{"formula": "CuSiAsS", "sg": "R3m", "xc": "HSE06 hybrid DFT", "calculated band gap Eg [eV]": 1.01}
{"formula": "Cd4SeTe3", "sg": "Pmm2, no. 25", "xc": "DD-RSH-CAM+SOC", "calculated band gap Eg [eV]": 1.40}
{"formula": "Sc2C3N6", "sg": "C2/m, no. 12", "xc": "MS1", "calculated band gap Eg [eV]": 2.23}
{"formula": "LuInSe2", "sg": "Cm, no. 8", "xc": "DFT-LDA", "calculated band gap Eg [eV]": 0.37}
{"formula": "ilmenite-type magnesium metagermanate", "case": "+1.5% biaxial strain in the (10-10) plane", "xc": "rev-vdW-DF2", "calculated band gap Eg [eV]": 3.96, "experiment": "unstrained MgGeO3 (Pbca): optical gap 5.68 eV (polycrystal, 295 K, diffuse reflectance)"}
{"formula": "Bi2GeO5", "sg": "Cmc21, no. 36", "case": "-0.75% biaxial strain in the (100) plane", "xc": "vdW-DF-cx", "calculated band gap Eg [eV]": 2.54, "experiment": "Bi2GeO5 (orthorhombic, Cmc21): optical gap 3.35 eV (powder, nanostructure, from absorption edge near 370 nm, nanosheet microflowers, UV-vis diffuse reflectance)"}
{"formula": "Ga2Si", "sg": "C2/m, no. 12", "case": "on the lattice of Ga2Al", "xc": "HISS+SOC", "calculated band gap Eg [eV]": 0.00}
{"formula": "Ta2Cu2Si2AsP", "sg": "P4mm, no. 99", "xc": "HSE06 hybrid DFT", "calculated band gap Eg [eV]": 0.00}